Computed values

KBiHf₂O₆ (No. 38)
functional: MACE-MPA-0 (machine-learned potential)
lowest zone-center optical phonon frequency (negative if imaginary): 39.23 cm^-1

InB₃N₃Sb (No. 25), at p = 8 GPa
functional: revPBE+D3(BJ)
remark: doubtful
near-Fermi-level density of states (DOS, window half-width ≈ 0.2 eV): 0.238 states/eV per atom

ordered Cd₀.₅Zn₀.₅O (No. 156), under biaxial strain of +2% in the (0001) plane
functional: PBEsol
cell parameter a: 3.448 Å
c: 5.522 Å
crystal density: 6.130 g/cm^3
average nearest-neighbor distance: 2.029 Å
min. Cd–1NN distance: 2.163 Å
longest Cd–neighbour distance in the first coordination sphere: 2.211 Å

ScCu₂InO₄ (No. 12), under biaxial strain of -3% in the (010) plane
functional: PBEsol
cell parameter a: 11.29 Å
unit-cell edge length b: 3.349 Å
c: 5.482 Å
crystal density: 5.703 g/cm^3
average nearest-neighbor distance: 1.873 Å
min. In–1NN distance: 2.136 Å

Mg₂Ge₂N₃Cl₃ (No. 146)
functional: PBEsol+D3
remark: doubtful
directional harmonic mean hole mass ⟨1/mh*⟩⁻¹: 0.853 m_0

Ge₂SiN₄ (No. 9)
functional: PBEsol
conduction-band effective mass: 0.30 m_0

GeSb₂S₂Te₂ (No. 160)
functional: LDA
calculated band gap: 0.47 eV

NaFeSn2O6 (C2/c)
functional: optB88-vdW
remark: not the ground state
conduction-band effective mass: 1.93 m_0

rock-salt CrN
functional: PBE
remark: not the ground state
magnetic moment: 1.28 μB per atom

MnNi₄Zn₃O₈ (No. 12)
functional: r2SCAN
highest spin magnetic moment among all atomic sites: 4.500 μB

ZnHfO₃ (No. 161)
functional: MACE-MPA-0+D3(BJ) (machine-learned potential)
B0: 126 GPa

NbTaTi₂Si₄ (No. 25)
functional: r2SCAN
near-Fermi-level density of states (DOS, window half-width ≈ 0.2 eV): 0.484 states/eV per atom

Al₃BiAs₂O₁₂ (No. 5)
functional: PBE
conduction-band effective mass: 1.31 m_0

bcc W
functional: GFN1-xTB (tight binding)
Hill-averaged shear modulus GH: 142.2 GPa
E_Hill: 365.6 GPa
C11: 429.1 GPa
C12: 212.6 GPa
C44: 170.6 GPa
νH: 0.286
lab value: shear modulus = 161 GPa (bcc), Young's modulus = 407 GPa (wire), C11 = 501 GPa (cubic, single crystal, 293 K), C12 = 204 GPa (bcc, 298 K), C44 = 151 GPa (bcc, single crystal, 298 K), Poisson's ratio = 0.28 (bulk)

InGaZnO4 (R3m)
functional: PBE
conduction-band effective mass: 0.20 m_0
lab value: InGaZnO4 (R-3m): electron mass = 0.2 m_e (Seebeck coefficient against carrier density)

Ba₂ZrTiO₆ (No. 25), under biaxial strain of -1.5% in the (001) plane
functional: rigid-ion Morse (force field)
remark: doubtful
average volume per atom: 13.6 Å³/atom

L12 TiNi₃ (No. 221)
functional: EAM (force field)
Hill-averaged shear modulus GH: 60.02 GPa
E_Hill: 157.7 GPa
C11: 183.8 GPa
C12: 119.5 GPa
C44: 90.97 GPa
νH: 0.314

GePb2O6 (C2)
functional: PBEsol
remark: doubtful: the gap is so narrow that the bands may be inverted
conduction-band effective mass: 0.19 m_0

IrPdGeSi (Pm)
functional: LDA
min. Pd–1NN distance: 2.413 Å
longest Pd–neighbour distance in the first coordination sphere: 2.966 Å

ordered Cd₀.₅Hg₀.₅S (No. 156)
functional: PBEsol
remark: without LO-TO splitting
top zone-centre optical mode: 291 cm^-1

ordered Mg₀.₄Zn₀.₆O (No. 44), under biaxial strain of -0.75% in the (001) plane
functional: PBEsol
cell parameter a: 3.219 Å
unit-cell edge length b: 16.05 Å
c: 4.568 Å
crystal density: 4.568 g/cm^3
average nearest-neighbor distance: 1.967 Å
min. Mg–1NN distance: 1.962 Å

chalcopyrite CuGaSe2 (I-42d), +3% biaxial strain in the (001) plane
functional: MACE-MPA-0 (machine-learned potential)
E_strain: 8.165 meV per atom
average in-plane stress (tensile positive): 1.855 GPa

HfSnS2Se2, sheet, +2% uniaxial strain in its plane, at right angles to a shortest lattice vector, other dimensions held
functional: r2SCAN
remark: doubtful
ionization potential (IP): 6.34 eV

AlSb (R-3m)
functional: revTPSS
average volume per atom: 22.0 Å³/atom
lab value: AlSb (F-43m): volume = 28.86 Å³/atom (diffraction)